PBEsol gives N on the O site (NO) (next to 1 Hf and 2 Ti) in HfGeZrTiO8 [Pm] (x_N = 12.5%) a cell parameter a of 4.692 Å, a cell parameter along the b axis of 3.109 Å, a lattice constant c of 9.419 Å, an average distance from the dopant site to its 3 nearest neighbors of 2.068 Å and a per-atom volume change ΔV/V0 of 1.578 %.
r2SCAN predicts that ordered Ta0.5Nb0.5As2 [Cm] has a cell parameter a of 9.369 Å, a cell parameter along the b axis of 3.419 Å, a lattice constant c of 7.819 Å, a volumetric mass density of 8.751 g/cm³, a mean nearest-neighbour distance of 2.605 Å and a β (conventional cell) of 119.6 degrees.
PBEsol gives Ti2HfN3 [C2/c] a cell parameter a of 5.283 Å, a cell parameter along the b axis of 9.165 Å, a lattice constant c of 5.290 Å, a volumetric mass density of 8.696 g/cm³, a mean nearest-neighbour distance of 2.130 Å and a β (conventional cell) of 109.4 degrees.
PBEsol predicts that O on the N site (ON) (site 6 of 6) in InSc2Y3N6 [Pmm2] (x_O = 8.33%) has a cell parameter a of 3.315 Å, a cell parameter along the b axis of 4.741 Å, a lattice constant c of 9.885 Å, an average distance from the dopant site to its 6 nearest neighbors of 2.389 Å and a per-atom volume change ΔV/V0 of -0.564 %.
PBE+D3(BJ) gives WMo2S6 [Cm] a cell parameter a of 5.466 Å, a cell parameter along the b axis of 9.467 Å, a lattice constant c of 6.279 Å, a volumetric mass density of 6.067 g/cm³, a mean nearest-neighbour distance of 2.401 Å and a β (conventional cell) of 106.9 degrees.
PBEsol predicts that ZnZrO3 [R3c] has a cell parameter a of 5.293 Å, a lattice constant c of 14.36 Å, a volumetric mass density of 5.851 g/cm³, a mean nearest-neighbour distance of 2.012 Å and a smallest interatomic separation of 2.002 Å.
PBEsol gives NiFeB2 [Amm2] a cell parameter a of 2.991 Å, a cell parameter along the b axis of 2.855 Å and a lattice constant c of 7.271 Å.
LDA predicts that TiZrBa2O6 [Fm-3m] has a cell parameter a of 8.104 Å.
PBEsol gives Pb4Au [Ccce] a cell parameter a of 6.902 Å, a cell parameter along the b axis of 12.07 Å, a lattice constant c of 6.775 Å, a volumetric mass density of 12.07 g/cm³, a mean nearest-neighbour distance of 2.936 Å and an average bond length from Au to its 8 closest atoms of 2.967 Å.
r2SCAN predicts that P substituting for C (site 3 of 6) in HfSiC2 [P3m1] (16.7% P) has a cell parameter a of 3.372 Å, a lattice constant c of 17.38 Å, an average distance from the dopant site to its 4 nearest neighbors of 2.334 Å and a per-atom volume change ΔV/V0 of 9.178 %.
PBEsol gives a slab model of the (001) surface of PdCo2 (~12 Å slab cut parallel to the {110} planes of the cubic parent structure) a cell parameter a of 2.588 Å, a cell parameter along the b axis of 3.494 Å, a mean nearest-neighbour distance of 2.469 Å and a thickness d from the bottommost to the topmost atom of 10.26 Å.
PBEsol predicts that NiAs-type CrTe [P63/mmc] has a cell parameter a of 4.032 Å, a lattice constant c of 5.926 Å, a volumetric mass density of 7.149 g/cm³, a mean nearest-neighbour distance of 2.759 Å and a smallest interatomic separation of 2.759 Å. Experiment gives it a = 3.989, c = 6.223 Å (NiAs type).
PBE predicts that Ge on the As site (GeAs) (site 6 of 6) in ordered Ga0.875Al0.125As [Cm] (x_Ge = 6.25%) has a cell parameter a of 14.09 Å, a cell parameter along the b axis of 8.152 Å, a lattice constant c of 7.082 Å, an average distance from the dopant site to its 4 nearest neighbors of 2.473 Å and a per-atom volume change ΔV/V0 of 0.235 %.
r2SCAN predicts that Cd on the Al site (CdAl) in AlTa3C2 [P6_3/mmc] (x_Cd = 16.7%) has a cell parameter a of 3.099 Å, a lattice constant c of 19.31 Å, an average distance from the dopant site to its 12 nearest neighbors of 3.015 Å and a per-atom volume change ΔV/V0 of 1.097 %.
r2SCAN gives Se on the P site (SeP) (site 2 of 3) in Nb3AsP2 [C2] (site fraction 1/12) a cell parameter a of 4.785 Å, a cell parameter along the b axis of 11.61 Å, a lattice constant c of 7.546 Å, an average distance from the dopant site to its 6 nearest neighbors of 2.605 Å and a per-atom volume change ΔV/V0 of 0.553 %.
PBE predicts that β-TaNO [P21/c] has a cell parameter a of 5.010 Å, a cell parameter along the b axis of 5.067 Å, a lattice constant c of 5.224 Å, a volumetric mass density of 10.72 g/cm³, a mean nearest-neighbour distance of 2.039 Å and a β (conventional cell) of 99.78 degrees. In the lab, TaNO (P21/c) shows a = 4.968, b = 5.037, c = 5.185 Å (powder, on the paper's own axes).